{"compound": "10H-zinc sulfide", "system": "+3% equibiaxial strain in (10-10)", "method": "Stillinger-Weber (force field)", "V/N [A^3/atom]": 20.3, "measured": "unstrained ZnS (10-layer polytype, P63mc): volume 19.76 Å³/atom (diffraction)"}
{"compound": "Y3Ti3Al2C2", "space_group": "P4mm", "system": "+4.5% equibiaxial strain in (100)", "method": "DFT-PBE", "V/N [A^3/atom]": 20.0}
{"compound": "Ca3AsCl3", "space_group": "Pm-3m", "method": "PET-MAD-S 1.6 (machine-learned potential)", "V/N [A^3/atom]": 27.1}
{"compound": "rock-salt scandium nitride", "method": "DFT-r2SCAN", "V/N [A^3/atom]": 11.4, "measured": "volume 10.94 Å³/atom (diffraction)"}
{"compound": "Rb2PdTe2", "space_group": "Immm", "method": "PET-OMat-S (machine-learned potential)", "V/N [A^3/atom]": 36.3}
{"compound": "Pt3Al", "space_group": "I4/mcm", "method": "DFT-PBEsol", "V/N [A^3/atom]": 14.5}
{"compound": "HfOSe", "space_group": "F-43m", "method": "rSCAN", "V/N [A^3/atom]": 17.3}
{"compound": "CdZnSSe", "space_group": "R3m", "method": "DFT-PBEsol", "V/N [A^3/atom]": 23.4}
{"compound": "Al6P3As2Sb", "space_group": "C2", "method": "MACE-MPA-0 (machine-learned potential)", "V/N [A^3/atom]": 22.8}
{"compound": "Sc2Cd3SnO8", "space_group": "Cm", "method": "DFT-PBEsol", "V/N [A^3/atom]": 13.8}
{"compound": "InAlO3", "space_group": "R3m", "method": "DFT-PBE", "V/N [A^3/atom]": 10.8}
{"compound": "cubic molybdenum monocarbide", "method": "AM05", "V/N [A^3/atom]": 10.2}
{"compound": "low quartz (silica)", "system": "+1.2% equibiaxial strain in (0001)", "method": "DFT-PBEsol", "V/N [A^3/atom]": 13.2, "measured": "unstrained SiO2 (P3221): volume 12.56 Å³/atom (diffraction)"}
{"compound": "WNbCN", "space_group": "Pm", "method": "DFT-r2SCAN", "V/N [A^3/atom]": 11.6}
{"compound": "ScNbAs2Cl2", "space_group": "P-6m2", "method": "optB88-vdW", "V/N [A^3/atom]": 21.3}
{"compound": "NbMoAs4", "space_group": "Cm", "system": "uniaxially strained by +1.2% along [010]", "method": "DFT-r2SCAN", "V/N [A^3/atom]": 17.7}
{"compound": "2H-WSSe", "method": "GFN1-xTB (tight binding)", "V/N [A^3/atom]": 17.8}
{"compound": "In8P7As", "space_group": "Cm", "method": "MACE-MPA-0+D3(BJ) (machine-learned potential)", "V/N [A^3/atom]": 26.2}
{"compound": "2H-gallium(II) sulfide", "system": "uniaxially strained by -0.75% along [1-100]", "method": "PBE+D3(BJ)", "V/N [A^3/atom]": 21.4, "measured": "unstrained GaS (P63/mmc): volume 21.57 Å³/atom (diffraction)"}
{"compound": "AgCuAl2", "space_group": "Cm", "system": "uniaxially strained by -0.8% along [001]", "method": "DFT-PBE", "V/N [A^3/atom]": 15.4}
{"compound": "Ni2In2Bi", "space_group": "P3m1", "method": "DFT-r2SCAN", "V/N [A^3/atom]": 19.5}
{"compound": "MnInAlO4", "space_group": "Imma", "method": "PBE+U", "V/N [A^3/atom]": 11.9}
{"compound": "Ga3AlAs4", "space_group": "P3m1", "system": "+1.5% equibiaxial strain in (0001)", "method": "DFT-PBEsol", "V/N [A^3/atom]": 23.5}
{"compound": "ZrSnHf2Si2O12", "space_group": "C2", "system": "uniaxially strained by -1% along [010]", "method": "DFT (LDA)", "V/N [A^3/atom]": 19.9}
{"compound": "Nb2CN", "space_group": "R-3m", "system": "+1% biaxial strain in the (10-10) plane", "method": "PET-OMat-S (machine-learned potential)", "V/N [A^3/atom]": 11.5}
{"compound": "BiSb3Se3Te3", "space_group": "R3m", "method": "PBE+D3", "V/N [A^3/atom]": 30.7}
{"compound": "MgY4ScOs2", "space_group": "R-3m", "system": "under an applied pressure of 1.5 GPa", "method": "DFT-PBE", "V/N [A^3/atom]": 22.0}
{"compound": "LiRhPtBi", "space_group": "F-43m", "method": "MACE-MPA-0 (machine-learned potential)", "V/N [A^3/atom]": 17.0}
{"compound": "AgInTe2 (silver indium telluride)", "space_group": "R3m", "system": "-0.8% equibiaxial strain in (11-20)", "method": "DFT-PBE", "V/N [A^3/atom]": 35.1, "measured": "unstrained AgInTe2 (I-42d): volume 33.02 Å³/atom (diffraction)"}
{"compound": "Al3B3N5P", "space_group": "P3m1", "system": "under an applied pressure of 2 GPa", "method": "r²SCAN+D3(BJ)", "V/N [A^3/atom]": 9.5}
{"compound": "NiAuCuAl", "space_group": "F-43m", "method": "DFT-PBE", "V/N [A^3/atom]": 13.7}
{"compound": "NaLiPb2Cl6", "space_group": "P4/mmm", "system": "under an applied pressure of 3 GPa", "method": "SevenNet-0 (machine-learned potential)", "V/N [A^3/atom]": 32.1}